Simulation summary

Within r2SCAN+rVV10, a (100)-oriented surface of BaGaAlSe₄ in P4/nbm is found to have a surface energy of 0.37 J/m2.
Within r2SCAN meta-GGA, Nb₈Fe in Fmmm is found to have a density of 8.53 g/cm³, an energy above competing phases of 55 meV/atom, a cohesive energy of 6.19 eV/atom and a states at Fermi level of 1.07 per eV per atom.
Na₃SmBr₆ in R3 was studied in r2SCAN meta-GGA, where its shear modulus equals 8 GPa and its Young's modulus equals 21 GPa.
Within r2SCAN meta-GGA, defect chalcopyrite zinc gallium telluride in I-4 is found to have a volume of 30.8 Å³/atom.
Zr₃AsTe₃ in P6₃/m was studied in r2SCAN+rVV10, where its formation energy equals -1.14 eV/atom.
Within the study of doping limits (r2SCAN, against HSE06's band edges), Al₂BiP in I-42d is found to have a n-type doping limit below the conduction-band bottom of -0.34 eV and a p-type doping limit above the valence-band top of -0.32 eV.
Sr₂ZnGe₂O₇ in P-42₁m was studied in DD-r2SCANH with spin-orbit coupling, where its excess of the least direct gap over the band gap by DD-r2SCANH equals 0.00 eV.
Within r2SCAN+rVV10, CaAg₂Bi₂ in Cmcm is found to have a net magnetic moment of 0.00 μB/atom.
Within r2SCAN+rVV10, a (100)-oriented surface of ZrNb₂C in Cmmm is found to have a surface energy of 2.47 J/m2.
Ti₄VC₅ in I4/mmm was studied in r2SCAN meta-GGA, where its bulk modulus equals 274 GPa.
Within r2SCAN meta-GGA, Nb₂W₃Mo₄ in P-3m1 is found to have a volume of 16.2 Å³/atom.
CdGa₄Sb₄S in Cm was studied in HSE06+D3, where its formation energy equals -0.27 eV/atom.
CrB-type niobium monoboride in Cmcm (spin-paired calculation) was studied in r2SCAN meta-GGA, where its volume equals 11.4 Å³/atom. Experimentally, NbB (Cmcm) has a volume of 11.39 Å³/atom (diffraction).
Within the study of a defect (r2SCAN+rVV10, along one configuration coordinate), manganese incorporated on the copper sublattice in ordered CuIn₀.₅Al₀.₅Te₂ in I-4 is found to have a width of the defect's emission band at half its height, at 300 K of 0.15 eV.
Nd3Au3Sb4 in I-43d was studied in HSE06+D3, where its density equals 10.47 g/cm³ and its energy above competing phases equals -53 meV/atom.
TcFeSi in P3m1 was studied in r2SCAN meta-GGA, where its formation energy equals -0.29 eV/atom.